According to r2SCAN, a neutral Al vacancy (site 2 of 2) in TiRu5Al4 (P4/mmm) (40-atom cell, from the pure elements) has a formation energy of 4.76 eV.
At the HSE06 level, LaPt4Zn (Cmmm, no. 65) shows a density of states within about 0.4 eV of the Fermi level of 0.329 states/eV per atom.
According to r2SCAN, a vanadium-on-niobium substitution in NbPdSi (Pnma, no. 62) (12.5% V) has a density of states within about 0.4 eV of the Fermi level of 0.552 states/eV per atom.
At the r2SCAN level, YNiIn2 (Cmcm, no. 63) shows a lattice constant a of 4.304 Å, a lattice constant b of 10.46 Å, a lattice constant c of 7.316 Å, a density of 7.605 g/cm³, a mean distance to the nearest neighbour of 2.723 Å and a shortest distance between two atoms of 2.649 Å. In experiments on it, a = 4.315, b = 10.42, c = 7.3 Å (diffraction, on the paper's own axes).
According to PBEsol, a neutral Ta vacancy (site 2 of 2) in VTaNbC3 (P3m1) (48-atom cell, from the pure elements) has a formation energy of 4.48 eV.
According to HISS+SOC, the BaTiV2O8 (110) surface (C2/m, no. 12) (14.1 Å film) has a theoretical band gap of 3.07 eV.
According to HISS, the (10-11) surface of Zr6Mn7 (R-3m) (4.2 Å film) has a work function of 3.29 eV.
According to optB86b-vdW, a (110) film of MgNbCo2 (about 9 Å thick) has a magnetic moment of 0.00 μB per atom.
According to HSE06, a neutral vacancy on the silver sublattice (V_Ag) in AgSn2InTe4 (P2/m, no. 10) (32-atom cell, from the pure elements) (remark: doubtful: it includes the strain energy of another functional's geometry) has a formation energy of 0.35 eV.
According to PBEsol, the YAlN2 (100) surface (Pna2_1, no. 33) (11.9 Å film) has an ionization energy of 3.02 eV.
At the SOGGA level, a neutral Te vacancy in V3Te2 (I4/mmm) (25-atom cell) shows a density of states within about 0.4 eV of the Fermi level of 0.782 states/eV per atom.
At the HSE06 level, Y8Si3Ge5O28 (P1, no. 1) shows a mean distance from Si to its 4 nearest neighbours of 1.639 Å.